compound, space group, system, functional, remark, result, observed
triclinic Ag2Mo2O7, -, +1% (100) biaxial strain, r2SCANh, -, calculated smallest direct gap 3.136 eV, unstrained Ag2Mo2O7 (P-1): smallest direct gap = 2.71 eV (diffuse reflectance)
NiCo intermetallic, "Pmma, no. 51", under 9 GPa pressure, DFT (PBEsol), -, volume 10.0 Å³/atom, -
SrSn2Te3, Immm, -, DFT (LDA), -, polycrystalline shear wave velocity 2.007 km/s; Debye temperature (elastic) 208.9 K, -
Ta4W5 intermetallic, "P-3m1, no. 164", -, PET-OMAD-S (machine-learned potential), -, min. optical phonon freq. at Γ (imag. as negative) 88.31 cm-1, -
barium strontium zirconium oxide BaSr3Zr4O12, "P-42m, no. 111", "(001) in-plane biaxial strain of +1%, no out-of-plane cell relaxation", hybrid DFT (HSE06), -, calculated smallest direct gap 5.068 eV, -
Hg3Cu7, C2/m, -, PET-MAD-S 1.6 (machine-learned potential), without LO-TO splitting, maximum zone-center phonon frequency (no LO-TO splitting) 192 cm-1, -
rubidium mercury scandium telluride RbHg2ScTe4, "I222, no. 23", -, hybrid DFT (HSE06), -, calculated smallest direct gap 2.373 eV; directionally averaged hole effective mass (harmonic mean) 1.359 mₑ, -
lead cadmium telluride Pb4CdTe5, "C2/m, no. 12", -, PET-OMat-S (machine-learned potential), -, volume 34.1 Å³/atom, -
KHBr2, "I4/mcm, no. 140", sheared by +3% between the [001] and [100] axes, hybrid DFT (HSE06), -, calculated smallest direct gap 5.563 eV; directionally averaged hole effective mass (harmonic mean) 1.094 mₑ; ΔE vs. the undeformed cell 0.349 meV/atom; shearing stress 0.127 GPa, -
Mg3BeN2O, "P4/mmm, no. 123", -, HISS, -, calculated bandgap 3.15 eV, -
calcium platinum boride CaPt6B2, "P6/mmm, no. 191", under 1.5 GPa pressure, hybrid DFT (HSE06), -, volume 16.1 Å³/atom, -
Xe, "P6_3/mmc, no. 194", -, vdW-DF3-opt2, -, bulk modulus 4 GPa, bulk modulus = 4.3 GPa (hcp)
Cd4PbS5, R3m, -, DFT (PBEsol), -, me* 0.22 mₑ, -
Li2RaGeSe4, "I-42m, no. 121", uniaxial strain ε = -0.8% along [100], DFT (r2SCAN), -, directionally averaged hole effective mass (harmonic mean) 0.863 mₑ; ΔE vs. the undeformed cell 0.113 meV/atom; uniaxial stress (tension positive) -0.311 GPa, -
C22H12S2, "P2_1, no. 4", sheared by +4.5% between the [010] and [100] axes, r2SCAN+D3(BJ), doubtful: this method may have relaxed the cell to another structure than the given one, directionally averaged hole effective mass (harmonic mean) 2.268 mₑ, -
C26H26S2, P-1, at 3 GPa, HSE06+D3(BJ), doubtful: the cell isn't fully relaxed, calculated smallest direct gap 2.938 eV; directionally averaged hole effective mass (harmonic mean) 1.292 mₑ, -
CaGaAsO, "P6_3mc, no. 186", sheared by +1.5% between the [0001] and [1-100] axes, hybrid DFT (HSE06), -, mean nearest-neighbour distance 2.126 angstrom; min. Ga–1NN distance 1.867 angstrom; longest Ga–X distance (X = first-shell neighbor) 1.867 angstrom, -
tungsten molybdenum nitride WMoN2, "P-6m2, no. 187", -, DFT (PBEsol), -, N(E) within ~0.2 eV of EF 0.514 states/eV per atom; mean carrier speed at the Fermi energy 6.379 10⁵ m/s; isotropic shear modulus μ (Hill approximation) 174.4 GPa; VRH Young's modulus 454.6 GPa; c11 661.5 GPa; c12 202.1 GPa, -
mercury sulfide HgS, "R3m, no. 160", -, hybrid DFT (HSE06), -, calculated bandgap 0.44 eV, HgS (trigonal): band gap = 2.0 eV (approximate value)
Hf3SiC, "Cmcm, no. 63", -1.6% (001) biaxial strain, DFT (r2SCAN), -, N(E) within ~0.2 eV of EF 0.484 states/eV per atom; ΔE vs. the undeformed cell 8.945 meV/atom; mean in-plane stress σ∥ (positive = tensile) -5.594 GPa, -
CuAlS2, P42/m, -, DFT (LDA), doubtful: it includes the strain energy of another functional's geometry, formation energy per atom -0.68 eV/atom, -
scheelite LuVO4, -, uniaxial strain ε = +0.8% along [100], hybrid DFT (HSE06), -, calculated smallest direct gap 4.104 eV, unstrained LuVO4 (I41/amd): band gap = 3.8 eV (single crystal)
MnNi6, C2/m, -, DFT (r2SCAN), -, magnetic moment 1.08 μB/atom, -
B1 CaO, -, -, DFT (LDA), -, volume 13.1 Å³/atom, "volume = 13.94 Å³/atom (298 K, diffraction)"